Computed values

When L12 TiAl3 (Pm-3m) is calculated with LAK, the V/N is 15.6 Å³/atom. We ran AM05 on Nb4CN3 (Amm2) and found that its V/N is 10.8 Å³/atom. We ran Stillinger-Weber (force field) on Zn5CdSe6 (P31m) and found that its V/N is 23.5 Å³/atom. We ran PET-MAD-S 1.6 (machine-learned potential) on In3GaNSb3 (R3m) and found that its V/N is 28.2 Å³/atom. When MgHfO3 (R-3) is calculated with SCAN+rVV10, the V/N is 11.2 Å³/atom. We ran SevenNet-0 (machine-learned potential) on Sr2BiF2 (I4/mmm) and found that its V/N is 24.4 Å³/atom. When HfGeSe (P4/nmm) is measured, the volume is 18.61 Å³/atom (diffraction). When HfGeSe (P4/nmm) is calculated with PET-OMAD-S (machine-learned potential), the V/N is 18.3 Å³/atom. We ran PET-MAD-S 1.6 (machine-learned potential) on γ-TiAl (P4/mmm) (uniaxial [001] strain of -1%) and found that its V/N is 16.0 Å³/atom. We ran r²SCAN on LaCoAs (I4_1md) and found that its V/N is 21.2 Å³/atom. We ran AM05 on InAlSb2 (P3m1) and found that its V/N is 32.1 Å³/atom. When ScAl3N4 (P3m1) is calculated with r2SCAN+rVV10, the V/N is 11.3 Å³/atom. We ran HSE on Cs2RuBr5Cl (I4mm) and found that its V/N is 36.1 Å³/atom. When TiNbAu (P4/nmm) (uniaxial [100] strain of +2.4%) is calculated with MS1, the V/N is 17.1 Å³/atom. We ran HSE on HfAu4 (I4/m) and found that its V/N is 17.8 Å³/atom. When B3NP2 (Imm2) (+3% uniaxial strain along [010]) is calculated with r²SCAN, the V/N is 9.8 Å³/atom. When ZnHg3S2Te2 (R3m) is calculated with vdW-DF2, the V/N is 33.1 Å³/atom.